Simulation summary

Sc$_3$WZn$_2$ [P4/mmm, No. 123] by HSE12s (remark: doubtful: it relaxed to a cell whose proportions differ from the given one's by over 8%) => DOS within ~0.4 eV of E$_F$ 0.732 states/eV per atom
Rh5Zn [P4/mmm], +0.8% biaxial strain in the (001) plane by SevenNet-0 (machine-learned potential) => lowest ω$_{opt}$(Γ) (< 0 if imaginary) 61.79 1/cm
BeMg$_4$Se$_3$Te$_2$ [Imm2, No. 44] by LDA => E$_f$ -0.93 eV atom⁻¹
SrGaH$_5$ [P2$_1$, No. 4] by PBEsol => relative permittivity ε$_r$ (electronic contribution, averaged over directions) 4.584, long-wavelength index of refraction (isotropic average) 2.141
PtRh [R$\bar{3}$m, No. 166] by PET-OMAD-S (machine-learned potential) => cell volume per atom 14.2 Å³ per atom
Ta$_2$CN [P3m1, No. 156] by r²SCAN => DOS within ~0.2 eV of E$_F$ 0.535 states/eV per atom, ⟨v$_F$⟩ 3.646 10⁵ m/s, ħω_p (directional average) 4.407 eV, free-carrier plasma energy in the ab plane 4.026 eV, Drude plasma frequency for light polarized along c 5.084 eV, (ρλ)_avg over directions 11.76 10⁻¹⁶ Ω m²
Mg$_2$SiO$_4$ [Cmc2$_1$, No. 36], P = 15 GPa by PBEsol (remark: without LO-TO splitting) => highest-frequency Γ mode without LO–TO splitting 938 1/cm [experiment: Mg2SiO4 (Fd-3m) at ambient pressure: highest zone-centre phonon 834 cm⁻¹ (Raman)]
CoCu$_3$Al$_2$ [Cmmm, No. 65] by PBEsol => E$_f$ -0.20 eV atom⁻¹
TiCoBi [F$\bar{4}$3m, No. 216] by vdW-DF3-opt2 => lowest ω$_{opt}$(Γ) (< 0 if imaginary) 205.1 1/cm
SrZnB$_2$O$_5$ [C2, No. 5] by PBEsol => low-frequency dielectric constant 8.5
Cu5Ga [Cmmm], +2% biaxial strain in the (001) plane by r²SCAN (remark: without LO-TO splitting) => highest-frequency Γ mode without LO–TO splitting 235 1/cm
InSbSe$_3$ [Cmc2$_1$, No. 36] by r2SCAN+D4 => E$_f$ -0.47 eV atom⁻¹
Mg3ZrIr4 [P4/mmm] by SevenNet-0 (machine-learned potential) => bulk modulus 141 GPa
ScGaN$_2$ [P2/m, No. 10], -2.4% (100) biaxial strain by TASK => theoretical band gap 2.21 eV
Zr$_3$GeO$_8$ [C2/m, No. 12] by PET-MAD-S 1.6 (machine-learned potential) => lowest ω$_{opt}$(Γ) (< 0 if imaginary) 80.26 1/cm, Tr(κ$_L$)/3 at 300 K 7.845 W/(m K), lattice thermal conductivity (κ$_{xx}$ + κ$_{yy}$ + κ$_{zz}$)/3 at 300 K with one isotope per element 7.922 W/(m K)
AlB$_4$N$_5$ [I$\bar{4}$m2, No. 119], +2% strain applied along the [110] axis by r²SCAN => mean strain normal to the load axis -0.426 %
CsRb$_2$I$_3$ [P$\bar{3}$m1, No. 164] by r²SCAN => cell volume per atom 53.4 Å³ per atom
lime (CaO), -3% strain applied along the [110] axis by PBEsol (remark: without LO-TO splitting) => highest-frequency Γ mode without LO–TO splitting 303 1/cm [experiment: unstrained CaO (Fm-3m): highest zone-centre phonon 311 cm⁻¹]
half-Heusler NbIrGe [F-43m] by PBEsol => effective mass of electrons 0.22 m₀
La$_2$Lu$_2$PSbBi$_2$ [P2/m, No. 10] by PET-OMAD-S (machine-learned potential) => E$_f$ -0.93 eV atom⁻¹
V5Mo2 [R-3m] by PBEsol => lowest ω$_{opt}$(Γ) (< 0 if imaginary) 170.2 1/cm
Hf$_2$Zr$_2$P [P$\bar{3}$m1, No. 164] by SevenNet-l3i5 (machine-learned potential) => bulk modulus 109 GPa
MgHgS$_2$ [R$\bar{3}$m, No. 166] by HSE06 => E$_f$ -0.86 eV atom⁻¹
Sc$_3$CuGaAl$_2$Ge$_2$ [Amm2, No. 38] by rSCAN (remark: doubtful: it includes the strain energy of another functional's geometry) => E$_f$ -0.69 eV atom⁻¹